DFT results

HgCdSe2 [R3m]
functional: PET-MAD-S 1.6 (machine-learned potential)
mean lattice thermal conductivity at 300 K: 0.857 W/(m K)
lattice thermal conductivity across the c axis at 300 K: 0.938 W/(m K)
lattice thermal conductivity along the c axis at 300 K: 0.695 W/(m K)
mean lattice thermal conductivity at 300 K with a single isotope of each element: 0.861 W/(m K)

SnPtS4 [P3m1], 1 + 1 superlattice
functional: rev-vdW-DF2
energy of formation: -0.48 eV/atom

GaCo2Nb [I4/mmm]
functional: hybrid DFT (HSE06)
volume: 13.2 Å³/atom
expt.: GaCo2Nb (Fm-3m): volume = 13.17 Å³/atom (diffraction)

Zn2Hg2CdSe5 [R3m]
functional: SevenNet-0 (machine-learned potential)
lowest optical phonon at the zone centre (negative if imaginary): 19.80 cm⁻¹

gallium sesquisulfide [Cmc21]
functional: r2SCAN+D3(BJ)-ATM
volume: 20.1 Å³/atom
expt.: Ga2S3 (Cc): volume = 21.34 Å³/atom (294 K, diffraction)

W5MoTa4 [P4/mmm]
functional: HISS+SOC
volume: 16.5 Å³/atom

Mg4SnSb [P4/mmm]
functional: hybrid DFT (HSE06)
volume: 26.2 Å³/atom

Mn3MgSTe3 [C2]
functional: DFT-PBEsol
shear modulus (Hill average): 10.89 GPa
Young's modulus (Hill average): 29.84 GPa
largest spin moment on one atom: 4.042 μB
Poisson's ratio (Hill average): 0.370
longitudinal speed of sound in a polycrystal: 3.353 km/s
transverse speed of sound in a polycrystal: 1.523 km/s

ZnMg2S3 [P63/mcm], on the lattice of Mg2ZnSe3
functional: TASK
calculated smallest direct gap: 4.023 eV

ZnCaO2 [P3121]
functional: MACE-MPA-0 (machine-learned potential)
energy of formation: -2.25 eV/atom

WSr2CO6 [P-1]
functional: HISS
remark: without LO-TO splitting
top optical phonon: 863 cm-1

Sr2PtZn [P4/mmm]
functional: DFT (r2SCAN)
resistivity times mean free path, ρλ (along c): 14.07 10⁻¹⁶ Ω m²
energy relative to the R3m structure: 164.8 meV/atom

CaSrNBr [P-3m1]
functional: SG4
elastic constant C13: 26.44 GPa
elastic constant C33: 101.6 GPa
elastic constant C44: 28.81 GPa
Poisson's ratio (Hill average): 0.247
longitudinal speed of sound in a polycrystal: 4.821 km/s
transverse speed of sound in a polycrystal: 2.796 km/s

TiHfSe2Te2 [P2/m], -2% uniaxial strain along [010]
functional: optB88-vdW
volume: 27.1 Å³/atom

Ga3AlAs3Sb [R3m], +1.2% shear strain between [0001] and [1-100]
functional: hybrid DFT (HSE06)
calculated smallest direct gap: 0.674 eV
energy relative to the unstrained cell: 0.416 meV/atom
shear stress: 0.457 GPa

AlAu5 [P-62m]
functional: DFT-PBEsol
remark: without LO-TO splitting
top optical phonon: 196 cm-1